Q: What does HSE12s give for TaPt2 (I4/mmm, No. 139)?
A: The density of states within about 0.2 eV of the Fermi energy is 0.305 states/eV per atom and the Fermi-surface average of v_F is 6.471 10⁵ m/s.

Q: What does SevenNet-0 (machine-learned potential) give for K2AlInTe4 (I-42m, No. 121)?
A: The cell volume per atom is 35 Å3/atom.

Q: What does LDA+U give for Cu2O (copper(I) oxide) (Pn-3m, No. 224) (under uniaxial strain of +1.5% in the [111] direction)?
A: The calculated E_g^dir is 0.952 eV.
As measured, unstrained Cu2O (cuprite, Pn-3m) has a band gap of 2.0 eV.

Q: What does PBEsol give for Zn6S2TeSe3 (P1) (+1.5% uniaxial strain along [001])?
A: The lowest optical phonon frequency at Γ (imaginary shown as negative) is 53.95 1/cm.

Task: estimate the r2SCAN+D3(BJ) result for Sc2N (R-3m).
Answer: cell volume per atom 16 Å3/atom

Q: What does rVV10 give for VSn2S2Se4 (P3m1, No. 156)?
A: The lowest optical phonon frequency at Γ (imaginary shown as negative) is -112.4 1/cm.

Q: What does SevenNet-0 (machine-learned potential) give for hcp gold (under uniaxial strain of -0.5% in the [11-20] direction)?
A: The cell volume per atom is 18 Å3/atom.
Measurements on unstrained Au (P63/mmc) find a volume of 17.77 Å³/atom (diffraction).

Task: estimate the AM05 result for TiNiCuAl (F-43m, No. 216) (under 12 GPa pressure).
Answer: density of states within about 0.2 eV of the Fermi energy 0.479 states/eV per atom and Fermi-surface average of v_F 3.184 10⁵ m/s

Task: estimate the rVV10 result for La2GaSbTe6 (Cm, No. 8).
Answer: cell volume per atom 37 Å3/atom

Task: estimate the r2SCAN result for Mg4ZnSe5 (I-4m2, No. 119).
Answer: lowest optical phonon frequency at Γ (imaginary shown as negative) 50.15 1/cm, average electronic part of the relative permittivity 4.607, long-wavelength index of refraction (isotropic average) 2.147 and optical anisotropy Δn (n_e − n_o) -0.025

Task: estimate the r2SCAN-L result for RuIr2 (Cmcm, No. 63) (at the lattice parameters of RuCu2).
Answer: density of states within about 0.4 eV of the Fermi energy 0.918 states/eV per atom

Q: What does AM05 give for Y4GaAs5 (Imm2, No. 44) (remark: doubtful)?
A: The hole conductivity effective mass (directional harmonic mean) is 1.724 m_e.